Simulation summary

Calculations on Ni₂Ac in #141 with r2SCAN meta-GGA yield a volume of 20.5 Å³ per atom.
With r2SCAN meta-GGA, we obtain for Ca₃NaN in #156 a volume of 29.9 Å³ per atom.
With r2SCAN meta-GGA, we obtain for TaB in I41/amd a volume of 11.2 Å³ per atom. In the lab, TaB (Cmcm) shows a volume of 11.21 Å³/atom (diffraction).
With r2SCAN meta-GGA, we obtain for CuSi2P2 in I41/amd a volume of 18.1 Å³ per atom.
With r2SCAN meta-GGA, we obtain for Na2Pb2O3 in R32 a volume of 18.7 Å³ per atom.
Calculations on Be₂CuPt in #123 with r2SCAN+rVV10 yield a volume of 10.5 Å³ per atom.
Calculations on CuLi₂P in #216 with r2SCAN meta-GGA yield a volume of 11.8 Å³ per atom. In experiments on CuLi2P (P-3m1), the volume is 13.68 Å³/atom (diffraction).
Calculations on CuScAsP in #129 with r2SCAN+rVV10 yield a volume of 15.8 Å³ per atom.
With r2SCAN meta-GGA, we obtain for BaGeAs₂O₈ in #12 a volume of 14.0 Å³ per atom.
With GGA-PBE, we obtain for Ni₂Mg₂B₃C₂ in #139 a volume of 10.6 Å³ per atom.
Calculations on PtPd₂Ti in #139 with r2SCAN meta-GGA yield a volume of 14.9 Å³ per atom.
With r2SCAN meta-GGA, we obtain for ZnAg₂Mg in #225 a volume of 16.6 Å³ per atom. When ZnAg2Mg (Fm-3m) is measured, the volume is 16.78 Å³/atom (diffraction).
Calculations on Sr₂C₂I in #12 with r2SCAN meta-GGA yield a volume of 25.6 Å³ per atom.
Calculations on metaboric acid in #4 with GGA-PBEsol yield a volume of 6.8 Å³ per atom. When HBO2 (P21/c) is measured, the volume is 8.79 Å³/atom (183 K, diffraction).
Calculations on BiSbSe₂I₂ in #11 with r2SCAN+rVV10 yield a volume of 32.6 Å³ per atom.
With r2SCAN+rVV10, we obtain for AlCd₂AgSe₄ in #121 a volume of 26.3 Å³ per atom.
With r2SCAN meta-GGA, we obtain for PtBiS in #74 a volume of 22.2 Å³ per atom.
Calculations on Ti₇Ga₂O₆ in #12 with r2SCAN+rVV10 yield a volume of 11.7 Å³ per atom.
Calculations on IrMgGe in #62 with r2SCAN meta-GGA yield a volume of 16.3 Å³ per atom.
Calculations on PbSnBr2 in R-3m with r2SCAN+rVV10 yield a volume of 44.5 Å³ per atom.
With r2SCAN+rVV10, we obtain for LiGaH4 in I-4 a volume of 13.3 Å³ per atom.
Calculations on KHfF5 in Cmce with r2SCAN meta-GGA yield a volume of 14.4 Å³ per atom.
With GGA-PBEsol, we obtain for PbPt₃P in #99 a volume of 17.9 Å³ per atom.
Calculations on Li2BeF4 in R-3 with r2SCAN+rVV10 yield a volume of 10.6 Å³ per atom. As measured, it has a volume of 10.82 Å³/atom (diffraction).